(100)-oriented monoclinic RhAu3Cu4 surface (space group C2/m), d_slab = 10.0 Å; N12 (remark: doubtful: it includes the strain energy of another functional's geometry); surface energy γ 1.47 J m⁻²
orthorhombic Na2FeSe2 (space group Ibam), neutral Se vacancy, 30 atoms/cell; HISS (remark: not the ground state; doubtful: the cells may differ in a second way, such as a distortion that only some of them made, so their differences needn't come from the stated change); computed largest eigenvalue gap in the neighborhood of the Fermi level 1.156 eV; computed HOMO-LUMO energy gap ΔE_HL 1.156 eV
Mg2NbPd3 (space group P4/mmm), (110) surface, 6.2 Å film; DFT-LDA; computed VBM–CBM gap 0.00 eV
Co3Pt4Ni2, (100) film, about 8 Å thick (on the ordered crystal's own axes), with Al for the outermost Pt; DFT (PBEsol); nearest-neighbor distance averaged over all atoms 2.455 Å; thickness between the outermost atoms 6.244 Å; first-neighbor distance from a substitutional site to the film's host atoms 2.441 Å
β-silver aluminum oxide, Ni substitutional on Al, 1/8 substitution; HSE06 hybrid DFT; computed largest eigenvalue gap in the neighborhood of the Fermi level 2.292 eV; computed HOMO-LUMO energy gap ΔE_HL 2.292 eV; total magnetic moment per cell 3 Bohr magnetons; largest on-site spin moment 2.056 Bohr magnetons [experiment: AgAlO2 (Pna21): optical gap 2.8 eV (give or take 0.1, at an unstated temperature, by diffuse reflectance, on a powder)]
Y6RuI10 (space group P-1), neutral O interstitial, 34-atom cell; DFT (PBEsol); total magnetic moment per cell 0.035 Bohr magnetons; largest on-site spin moment 0.124 Bohr magnetons
monoclinic BeCu3Se2Te2 (space group C2); HSE06 hybrid DFT; computed VBM–CBM gap 0.00 eV
tetragonal FrLiHgSe2 (space group I-4m2), Bi substitutional on Se, 1/10 substitution; DFT-LDA (remark: doubtful: it includes the strain energy of another functional's geometry); energy of substitution 2.16 eV
orthorhombic RaMg2S3 (space group Immm); PET-MAD-S 1.6 (machine-learned potential) (remark: without LO-TO splitting); top zone-centre optical mode 328 cm⁻¹
PtSe2Br2, neutral Se vacancy in a sheet, 20 atoms/cell; HISS (remark: doubtful); ionisation energy 6.93 eV
(11-20)-oriented rhombohedral barium bismuth oxide surface, d_slab = 12.4 Å; HSEsol (remark: doubtful: it includes the strain energy of another functional's geometry); surface energy γ 0.59 J m⁻²
Pb2SO4F2 (space group C2/c), Cl substituting for F, 1 in 8; WC; computed largest eigenvalue gap in the neighborhood of the Fermi level 3.569 eV; computed HOMO-LUMO energy gap ΔE_HL 3.569 eV
triclinic Zr6Fe3Al8Ni (space group P-1), long dopant–dopant distance; DFT (PBEsol) (remark: not the ground state; doubtful: two programs disagree under PBEsol); total magnetic moment per cell 0.367 Bohr magnetons; largest on-site spin moment 1.213 Bohr magnetons
La2AuSb4 (space group P-4m2), Sn substituting for Sb (site 2 of 3), 25% Sn; revTPSS; density of states within about 0.4 eV of the Fermi energy 0.527 states/eV per atom
trigonal ordered Hf0.5Ti1.5Al (space group P-3m1), Ga substitutional on Al, 1/12 substitution; optPBE-vdW; density of states within about 0.4 eV of the Fermi energy 1.024 states/eV per atom
ScCuSnS3 (space group P21/m), neutral Cu interstitial, 36-atom cell; DFT (PBEsol) (remark: doubtful: the cells may differ in a second way, such as a distortion that only some of them made, so their differences needn't come from the stated change); computed largest eigenvalue gap in the neighborhood of the Fermi level 0.812 eV; computed HOMO-LUMO energy gap ΔE_HL 0.000 eV